According to optB88-vdW, HfSiO4 (hafnium silicate) in No. 65 ((001) in-plane biaxial strain of -3%) has an average volume per atom of 10 A^3/atom. When unstrained HfSiO4 (I41/amd) is measured, the volume is 10.73 Å³/atom (diffraction).

At the PET-OMat-S (machine-learned potential) level, Ru3NiSi4 in No. 6 shows an average volume per atom of 13 A^3/atom.

According to PBE+U, Zn2V2Ta2O9 in No. 165 has an average volume per atom of 12 A^3/atom.

According to DFT (LDA), anti-CdI2-type dititanium oxide in No. 164 has an average volume per atom of 12 A^3/atom.

According to PET-OMAD-S (machine-learned potential), Au3CdPb in No. 156 (-0.5% axial strain in the [11-20] direction) has an average volume per atom of 21 A^3/atom.

At the DFT-r2SCAN level, HfSn2 in No. 180 ((0001) in-plane biaxial strain of +2.4%) shows an average volume per atom of 23 A^3/atom.

At the DFT-PBEsol level, reidite (SiZrO4) in No. 88 (pressure: 3 GPa) shows an average volume per atom of 10 A^3/atom. In the lab, SiZrO4 (I41/a) at ambient pressure shows a volume of 10.09 Å³/atom (diffraction).

At the PBE+D4 level, InAl2As3 in P3m1 shows an average volume per atom of 25 A^3/atom.

According to DFT (LDA), Ni2In3 in No. 164 has an average volume per atom of 17 A^3/atom. Experiment gives it a volume of 17.65 Å³/atom (diffraction).

At the PET-OMat-S (machine-learned potential) level, CdZnS2 in No. 115 shows an average volume per atom of 23 A^3/atom.

At the DFT-PBEsol level, tetragonal strontium hafnate shows an average volume per atom of 13 A^3/atom.

According to DFT-PBE, Y2HfZrO7 in No. 8 has an average volume per atom of 14 A^3/atom.

At the revPBE level, PbBi2Te4 in No. 119 (pressure: 3 GPa) shows an average volume per atom of 36 A^3/atom.

At the PBE+U level, Cr4Co3AgO12 in No. 204 shows an average volume per atom of 10 A^3/atom.

According to DFT (LDA), MoSeTe in No. 187 ((0001) in-plane biaxial strain of +1.5%) has an average volume per atom of 23 A^3/atom.

At the SevenNet-0 (machine-learned potential) level, GaB3As2Sb2 in No. 156 shows an average volume per atom of 18 A^3/atom.